DFT results

[hybrid DFT (HSE06)] Cd3 Pb1 Se2 Te2 in Amm2, #38: calculated band gap = 1.6 eV
[hybrid DFT (HSE06)] Ba1 Fe1 O6 Sr1 Ta1 in F4̄3m, #216 (remark: not the ground state; doubtful): calculated band gap = 2.9 eV
[BLYP] IGZO (InGaZnO₄) in R3m, #160: calculated band gap = 1.0 eV; vs experimental value: InGaZnO4 (R-3m): band gap = 3.5 eV (single crystal)
[AM05] LaLuZrGa2 in I-4m2: calculated band gap = 0.0 eV
[hybrid DFT (HSE06)] Pb3 Si2 Sn3 in P3m1, #156, +1% biaxial strain parallel to (0001), zero out-of-plane strain: calculated band gap = 0.0 eV
[r2SCAN+SOC] RhCu2Ga in P4/mmm, +3% uniaxial strain along [110]: calculated band gap = 0.0 eV
[hybrid DFT (HSE06)] N2 Si1 Sr1 in I4̄2d, #122, in the unit cell of SrGeN₂: calculated band gap = 4.3 eV; vs experimental value: unstrained N2 Si1 Sr1 (P21/c): band gap = 4.2 eV (powder, diffuse reflectance)
[HISS+SOC] CsRbLi2Hg2Te4 in Cmm2: calculated band gap = 2.5 eV